DFT-r2SCAN predicts that Ti$_{5}$B$_{2}$Si in I4/mcm has a volume of 13.4 Å³ per atom.

revTPSS gives WMo6C7 in P-6m2 (at 6 GPa) a volume of 10.2 Å³ per atom.

AM05+U gives CrVO$_{3}$ in R3c a largest spin moment on one atom of 2.819 μB.

PBE+D3(BJ) predicts that a freestanding sheet of Bi$_{3}$SbS$_{6}$ has an energy of formation of -0.42 eV per atom.

DFT-PBEsol gives TaCoCu in Cmcm (strained +1.5% in shear between [001] and [010]) a density of states within about 0.4 eV of the Fermi level of 1.197 states/eV per atom, a spin polarisation near the Fermi level of -3.26 %, a largest spin moment on one atom of 0.779 μB, an energy relative to the unstrained cell of 0.710 meV/atom and a shear stress of 1.196 GPa.

DFT-PBE predicts that NiAl$_{7}$ in Cmmm (uniaxial strain ε = -1% along [100]) has a longest distance from Al to its first shell of neighbours of 3.127 Å and a mean transverse strain of 0.310 %.

revTPSS predicts that PdNiSi2 in P21/m (remark: doubtful: it includes the strain energy of another functional's geometry) has an energy of formation of -0.55 eV per atom.

optB88-vdW gives Janus SnSSe in P3m1 an elastic constant C33 of 30.50 GPa and an elastic constant C44 of 10.03 GPa.

DFT-PBE gives Sc$_{5}$AlN$_{6}$ in C2/m (biaxially strained by +2% in the (001) plane) a volume of 11.3 Å³ per atom.

DFT-PBEsol gives W$_{2}$MoCrN$_{4}$ in Cm (biaxially strained by +1.5% in the (100) plane) (remark: doubtful) a density of states within about 0.2 eV of the Fermi level of 0.504 states/eV per atom.

DFT-PBEsol gives a freestanding sheet of Zn$_{2}$PBr (remark: without LO-TO splitting) a top optical phonon of 370 cm⁻¹.

DFT-PBE predicts that PtCuSn$_{2}$ in Pnnm (biaxially strained by +1.5% in the (001) plane) has a lattice constant a of 5.374 Å, a lattice constant b of 7.216 Å, a lattice constant c of 4.181 Å, a density of 10.16 g/cm³, a mean distance to the nearest neighbour of 2.704 Å and a shortest distance from Pt to its first shell of neighbours of 2.687 Å.

DFT-r2SCAN gives WSiC$_{2}$ in P-4m2 an energy of formation of 0.42 eV per atom.

DFT-PBE predicts that Ba$_{2}$PCl in R-3m (uniaxial strain ε = +4.5% along [1-100]) has an energy relative to the unstrained cell of 10.32 meV/atom and a uniaxial stress, positive in tension of 2.000 GPa.

MACE-MPA-0 (machine-learned potential) predicts that FeN in Fm-3m (remark: not the ground state) has a bulk modulus of 86 GPa. Experiment gives FeN (P63/mmc) a bulk modulus of 185 GPa (single crystal, single-crystal synchrotron XRD in a diamond anvil cell).

DFT (LDA) gives Ge$_{2}$SiN$_{4}$ in I-42d (biaxially strained by -2% in the (001) plane) a mean electron mass of 0.33 electron masses.

DFT (LDA) gives Ru$_{2}$NiCu in R3m (lattice fixed to that of Co$_{2}$NiCu) a density of states within about 0.2 eV of the Fermi level of 0.953 states/eV per atom and a mean Fermi velocity of 3.739 10⁵ m/s.

WC predicts that Hf$_{3}$TiNb$_{2}$N$_{6}$ in P-3m1 has a volume of 10.9 Å³ per atom.

PET-OMAD-S (machine-learned potential) predicts that RuNb$_{2}$N$_{3}$ in P-62m (remark: without LO-TO splitting) has a top optical phonon of 634 cm⁻¹.

DFT-PBEsol gives Cs$_{2}$AgScF$_{6}$ in Fm-3m a Poisson's ratio (Hill average) of 0.372, a longitudinal speed of sound in a polycrystal of 3.669 km/s, a transverse speed of sound in a polycrystal of 1.655 km/s and an elastic Debye temperature of 213.1 K.

DFT-PBE predicts that GeSi$_{7}$ in Pmm2 (remark: doubtful) has a mean electron mass of 0.34 electron masses.

DFT (LDA) predicts that P$_{3}$Sb in Pm (remark: doubtful) has a mean Fermi velocity of 4.627 10⁵ m/s.

DFT-PBE predicts that NaCl-type lanthanum monosulphide has a lattice constant a of 5.878 Å, a density of 5.591 g/cm³ and a mean distance to the nearest neighbour of 2.939 Å. In the lab, it shows a = 5.854 Å (cubic) and a density of 5.75 g/cm³ (cubic).

vdW-DF-cx gives Pb$_{3}$Zr$_{2}$TiO$_{9}$ in Amm2 (biaxially strained by -1.5% in the (001) plane) a computed smallest direct gap of 2.886 eV.

PBE+D3(BJ) gives Sn$_{2}$CdZnO$_{4}$ in P4/mmm a density of states within about 0.2 eV of the Fermi level of 0.185 states/eV per atom.

PBEsol+D3(BJ)-ATM predicts that GeSiC$_{2}$ in P-6m2 (uniaxial strain ε = -0.5% along [0001]) has a volume of 13.8 Å³ per atom.

optB88-vdW gives WMoS$_{4}$ in Pm a volume of 18.4 Å³ per atom.

HSE06@PBE gives PbZnTe$_{2}$ in P6$_{3}$mc a computed band gap of 0.95 eV.

PET-OMat-S+D3(BJ) (machine-learned potential) gives BiSbS$_{3}$ in R3m a volume of 24.7 Å³ per atom.

SCAN predicts that Ge$_{5}$Si$_{2}$C in P3m1 has a density of states within about 0.2 eV of the Fermi level of 0.070 states/eV per atom.

DFT-r2SCAN gives Ta$_{3}$Nb$_{5}$N$_{8}$ in P3m1 (biaxially strained by +1.5% in the (0001) plane) a volume of 11.1 Å³ per atom.

SevenNet-0 (machine-learned potential) gives PdNiGeSi in P4mm a lowest optical phonon at the zone centre (negative if imaginary) of 59.23 cm⁻¹.